Calculated properties

We ran HSE06 hybrid DFT on tetragonal SiC (carborundum) (P4₂/mnm, No. 136) (biaxially strained by +1.6% in the (001) plane) and found that its calculated band gap is 3.04 eV. When unstrained SiC (6H, P63mc) is measured, the band gap is 3.03 eV (0 K, indirect).
When tetragonal Li₃PS₄ (lithium tetrathiophosphate) (I4̄2m, No. 121) (constrained to the Li₃PSe₄ lattice) is calculated with DFT (PBEsol), the calculated band gap is 2.72 eV.
When trigonal TaW₃Se₇Te (P3m1, No. 156) is calculated with r2SCAN+D3(BJ), the calculated band gap is 0.00 eV.
We ran vdW-DF-C09 on tetragonal Cs₂K₂OBr₂ (I4/mmm, No. 139) and found that its calculated band gap is 1.35 eV.
When monoclinic In₄SeS₃ (Cm, No. 8) (biaxially strained by +0.5% in the (100) plane) is calculated with r2SCAN+D3(BJ), the calculated band gap is 0.99 eV.
We ran DD-r2SCANH on rhombohedral Ba₃Lu₄O₉ (R3, No. 146) (+0.75% axial strain in the [11̄00] direction) and found that its calculated band gap is 6.04 eV. When unstrained Ba3Lu4O9 (R3) is measured, the band gap is 5.64 eV (powder, diffuse reflectance).
When tetragonal SrMgHfPt₂ (I4̄m2, No. 119) is calculated with r2SCAN+SOC, the calculated band gap is 0.00 eV.
We ran GW (G0W0 from HSE06) on ZnO2 (Pa-3) (-0.5% biaxial strain in the (110) plane) (remark: doubtful: the k-points may have missed a band edge, or a crossing of bands) and found that its calculated band gap is 5.63 eV. Experimentally, ZnO2 (Pa-3) has a band gap of 4.5 eV (nanostructure, optical measurement).
We ran QSGW on orthorhombic BrF₅ (bromine(V) fluoride) (Cmc2₁, No. 36) and found that its calculated band gap is 8.64 eV.
We ran HISS on orthorhombic Ni₃Ag (Pmm2, No. 25) (remark: doubtful: the cell isn't fully relaxed) and found that its calculated band gap is 0.00 eV.
When monoclinic Sr₄Sb₃AsH₄ (Cm, No. 8) is calculated with r2SCAN meta-GGA, the calculated band gap is 0.52 eV.
When monoclinic Pb₆S₃Se₂Te (C2/m, No. 12) is calculated with CAM-B3LYP, the calculated band gap is 3.34 eV.
When cubic Ti₆PtGa (Pm3̄, No. 200) is calculated with HSE06 hybrid DFT, the calculated band gap is 0.00 eV.
We ran mTASK on rhombohedral CdHgZn₂S₄ (R3m, No. 160) and found that its calculated band gap is 2.01 eV.
We ran GLLB-SC on zinc-blende AlAs (F-43m) (+1.5% biaxial strain in the (001) plane, other dimensions held) and found that its calculated band gap is 2.46 eV. When unstrained AlAs (F-43m) is measured, the band gap is 2.16 eV.
When tetragonal Mg₂Y (I4/mmm, No. 139) is calculated with WC+SOC, the calculated band gap is 0.00 eV.
We ran DFT-LDA on pyrite-type GeN₂ and found that its calculated band gap is 2.96 eV.
When hexagonal GeHgSeTe (P6̄m2, No. 187) is calculated with v2-sregTM, the calculated band gap is 0.00 eV.
We ran B3PW91 on B3As2Sb (P3m1) (-2.25% biaxial strain in the (10-10) plane, other dimensions held) and found that its calculated band gap is 1.65 eV.
We ran HISS on tetragonal AgGaSnSe₄ (I4̄, No. 82) and found that its calculated band gap is 2.23 eV. Experiment gives AgGaSnSe4 (tetragonal) a band gap of 1.7 eV.
When ZnHfO3 (R3c) is calculated with WC, the calculated band gap is 3.69 eV.
We ran HSE06 hybrid DFT on tetragonal CdZn₂S₂Se (I4̄m2, No. 119) and found that its calculated band gap is 2.45 eV.
When monoclinic PtSi (platinum monosilicide) (C2/m, No. 12) is calculated with SCAN, the calculated band gap is 0.00 eV. Measurements on PtSi (phase not stated) find a band gap of 0 eV (metallic, no gap).
When ScMo5 (C2/m) (at 3 GPa) is calculated with HSE06 hybrid DFT, the calculated band gap is 0.00 eV.
We ran HSE06 hybrid DFT on Sr2SnSi2 (P2/m) and found that its calculated band gap is 0.00 eV.
When orthorhombic Ge₃Si (Pmma, No. 51) (biaxially strained by +3% in the (010) plane) is calculated with vdW-DF3-opt2, the calculated band gap is 0.00 eV.
When monoclinic BaSrLa₂F₁₀ (C2, No. 5) is calculated with HISS+SOC, the calculated band gap is 10.19 eV.
When hexagonal HfSiC₂ (P6₃mc, No. 186) is calculated with HSE06 hybrid DFT, the calculated band gap is 1.80 eV.
When Sr2OPo (P4/nmm) (+1.5% shear strain between [001] and [110]) is calculated with HSE06 hybrid DFT, the calculated band gap is 2.63 eV.
When rhombohedral Pb₂Hg₂STe₃ (R3m, No. 160) is calculated with HSE06 hybrid DFT, the calculated band gap is 0.29 eV.
When Sr2WO5 (C2/c) (+1.2% biaxial strain in the (001) plane) is calculated with DSH, the calculated band gap is 4.97 eV. When unstrained Sr2WO5 (Pna21) is measured, the band gap is 4.0 eV (powder, UV-vis diffuse reflectance).
We ran DFT-LDA on trigonal Si₆GeC₅ (P31m, No. 157) (applied [11̄00]–[0001] shear of +3%) and found that its calculated band gap is 1.40 eV.